formula & space group & case & theory & remark & result & experiment \\
\hline
LaClBrI & #160 & - & rVV10 & - & hole effective mass m$_{h}$* harmonically averaged over directions 0.692 mₑ; G$_{VRH}$ 4.24 GPa; Hill Young's modulus E$_{H}$ 12.06 GPa; C11 56.15 GPa; C12 54.60 GPa & - \\
Li$_{2}$AlRhO$_{4}$ & #10 & - & HSE06 hybrid DFT & - & speed of sound (shear waves, polycrystal) 4.105 km/s; Θ$_{D}$ (elastic) 661.4 K & - \\
Sc$_{6}$Bi$_{2}$PS$_{3}$ & #12 & - & HSE06 hybrid DFT & - & average volume per atom 20.7 Å³/atom & - \\
chalcopyrite CuAlS$_{2}$ & #122 & - & r2SCAN meta-GGA & - & lowest ω$_{opt}$(Γ) (< 0 if imaginary) 82.29 1/cm; average high-frequency dielectric constant 5.996; long-wavelength index of refraction (isotropic average) 2.449; birefringence n$_{∥}$ − n$_{⊥}$ relative to the optic axis -0.021 & refractive index = 2.4 (chalcopyrite) \\
Sr$_{4}$OSe$_{3}$ & #123 & - & GW (G₀W₀@HSE06) & - & calculated bandgap energy 3.62 eV & - \\
SrCO$_{3}$ & #12 & - & DD-r²SCANH & - & calculated direct gap E$_{g}$,dir 8.306 eV & - \\
GeBi$_{2}$SeTe$_{3}$ & #160 & +1.2% biaxial strain in the (11-20) plane & r²SCAN+rVV10 & - & (11$\bar{2}$0) out-of-plane strain -0.642 % & - \\
Ba$_{2}$Sr$_{2}$P$_{2}$O & #139 & +2% biaxial strain in the (001) plane, other dimensions held & r2SCAN meta-GGA & without LO-TO splitting & highest phonon wavenumber at q = 0 (without LO–TO splitting) 304 1/cm & - \\
tetragonal SiS$_{2}$ & #122 & +0.8% biaxial strain in the (001) plane & r2SCAN meta-GGA & - & a-axis length 5.589 angstrom; c-axis lattice parameter 8.622 angstrom; crystallographic density D$_{x}$ 2.274 g/cm³; mean nearest-neighbour distance 2.137 angstrom; distance from sulfur to the closest atom in its first coordination shell 2.137 angstrom; longest S bond length in the first coordination shell 2.137 angstrom & unstrained SiS2 (I-42d): a = 5.42, c = 8.718 Å (diffraction); unstrained SiS2 (orthorhombic, Ibam): density = 2.02 g/cm³ \\
PdCu$_{4}$Sb & #216 & at 8 GPa & r2SCAN meta-GGA & - & N(E) within ~0.2 eV of E$_{F}$ 0.368 states/eV per atom & - \\
GaBP$_{2}$ & #115 & -0.8% uniaxial strain along [100] & HSE06 hybrid DFT & - & calculated bandgap energy 1.09 eV & - \\
InGa$_{4}$N$_{2}$As$_{3}$ & #160 & at 6 GPa & PET-OMAD-S (machine-learned potential) & without LO-TO splitting & highest phonon wavenumber at q = 0 (without LO–TO splitting) 617 1/cm & - \\
SnSi3 & P2/m & on the lattice of GeSi3 & DFT-LDA & - & N(E) within ~0.2 eV of E$_{F}$ 0.088 states/eV per atom & - \\
MgTi$_{2}$C & #194 & - & HSE06 hybrid DFT & doubtful: it includes the strain energy of another functional's geometry & heat of formation -0.57 eV atom⁻¹ & - \\
beta-Ta$_{2}$H & #21 & - & GGA-PBEsol & - & electron-phonon coupling constant λ 0.379; 300 K electron mean free path 9.133 nm & - \\
Zn$_{2}$GeSiSb$_{4}$ & #82 & - & GGA-PBEsol & - & heat of formation 0.04 eV atom⁻¹ & - \\
LaRu$_{2}$Si$_{2}$N & #139 & +3% uniaxial strain along [110], other dimensions held & HSE12s & - & N(E) within ~0.2 eV of E$_{F}$ 0.130 states/eV per atom; elastic strain energy 12.84 meV per atom; uniaxial stress (+ tensile, − compressive) 8.452 GPa & - \\
PbCdBr$_{2}$I$_{2}$ & #12 & +2.25% shear strain between [010] and [001] & HSE06+D3 & without LO-TO splitting & highest phonon wavenumber at q = 0 (without LO–TO splitting) 134 1/cm & - \\
Cu$_{2}$ZrP$_{2}$ & #164 & +3% uniaxial strain along [0001] & r2SCAN meta-GGA & without LO-TO splitting & highest phonon wavenumber at q = 0 (without LO–TO splitting) 335 1/cm & - \\
RbLaSSe & R3m & on the lattice of CsLaSSe & HSE06 hybrid DFT & - & calculated direct gap E$_{g}$,dir 3.586 eV & - \\
Hg$_{2}$SiTe$_{4}$ & #121 & - & rev-vdW-DF2 & doubtful: it includes the strain energy of another functional's geometry & heat of formation -0.04 eV atom⁻¹ & - \\
AlGeSb & #166 & - & r2SCAN meta-GGA & - & average volume per atom 27.7 Å³/atom & - \\
Ni$_{2}$AgAl$_{3}$ & #65 & - & HSE06 hybrid DFT & - & Θ$_{D}$ (elastic) 428.0 K & - \\
Ba2CrTaSO5 & I4mm & - & GGA-PBEsol & not the ground state & K$_{0}$ 125 GPa & - \\